DFT results

tetragonal Mg3Si2 [No. 127]
functional: GGA-PBEsol
bulk modulus: 62 GPa

hexagonal PdGaO2 [No. 194]
functional: GGA-PBEsol
bulk modulus: 187 GPa

zincblende Si0.5Ge0.5
functional: r²SCAN
bulk modulus: 85 GPa

Ti3Ge [Pm-3n]
functional: PET-OMAD-S (machine-learned potential)
bulk modulus: 117 GPa

cubic PtAlSi [No. 216]
functional: PET-OMAD-S (machine-learned potential)
bulk modulus: 146 GPa

tetragonal Zr2Pd2Ag2InAl [No. 115]
functional: GGA-PBEsol
bulk modulus: 142 GPa

wurtzite beryllium telluride
functional: r²SCAN
bulk modulus: 59 GPa
measured: BeTe (zinc blende (B3), F-43m): bulk modulus 66.8 GPa (powder, 300 K)

orthorhombic K4IBrCl2F4 [No. 38]
functional: SevenNet-0 (machine-learned potential)
bulk modulus: 17 GPa

BeMg3SeTe3 [Cm]
functional: GGA-PBEsol
bulk modulus: 42 GPa

orthorhombic Ag2GeSe2Te [No. 36]
functional: GGA-PBEsol
bulk modulus: 52 GPa

rhombohedral Mg2Zn3Se2Te3 [No. 160]
functional: GGA-PBEsol
bulk modulus: 48 GPa

rhombohedral NbTa2C2 [No. 166]
functional: GGA-PBEsol
bulk modulus: 280 GPa

Cd3Zn2STe4 [Imm2]
functional: PET-OMAD-S (machine-learned potential)
bulk modulus: 46 GPa

orthorhombic Ba2Cu3S5 [No. 65]
functional: MACE-MPA-0 (machine-learned potential)
bulk modulus: 49 GPa

monoclinic Ca3La3As2PS3 [No. 8]
functional: PET-MAD-S 1.6 (machine-learned potential)
bulk modulus: 55 GPa

rhombohedral Sc2InAlN4 [No. 166]
functional: PET-OMAD-S (machine-learned potential)
bulk modulus: 204 GPa

Mg2SnGeO6 [R3]
functional: PET-OMAD-S (machine-learned potential)
bulk modulus: 158 GPa

tetragonal Nb3Mn2Pd [No. 123]
functional: SevenNet-0 (machine-learned potential)
bulk modulus: 207 GPa

rhombohedral K2LiSb [No. 160]
functional: GGA-PBEsol
bulk modulus: 12 GPa

Ga3Al2As2Sb3 [R3m]
functional: GGA-PBEsol
bulk modulus: 59 GPa

orthorhombic InAuSb2 [No. 65]
functional: PET-OMAD-S (machine-learned potential)
bulk modulus: 51 GPa

TiTa2Al4 [I4/mmm]
functional: EAM (force field)
bulk modulus: 108 GPa

O3-NaScO2 [R-3m]
functional: GGA-PBEsol
bulk modulus: 111 GPa

rocksalt zirconium carbide
functional: r²SCAN
bulk modulus: 231 GPa
measured: bulk modulus 206 GPa (298 K)

monoclinic InGaAl2Sb2As2 [No. 8]
functional: PET-OMAD-S (machine-learned potential)
bulk modulus: 54 GPa

tetragonal Zr4Cu3In [No. 123]
functional: SevenNet-0 (machine-learned potential)
bulk modulus: 116 GPa

Hg2SiGePAs3 [P1]
functional: GGA-PBEsol
bulk modulus: 67 GPa

ScInS2 [R-3m]
functional: GGA-PBEsol
bulk modulus: 54 GPa

In2CdF4 [I4/mmm]
functional: vdW-DF-cx
bulk modulus: 33 GPa

monoclinic nickel diarsenide [No. 15]
functional: PET-OMAD-S (machine-learned potential)
bulk modulus: 83 GPa

tetragonal Nb3Mo3N4 [No. 99]
functional: PET-OMat-S (machine-learned potential)
bulk modulus: 293 GPa

hexagonal LiSr2AgP2 [No. 187]
functional: BEEF-vdW
bulk modulus: 48 GPa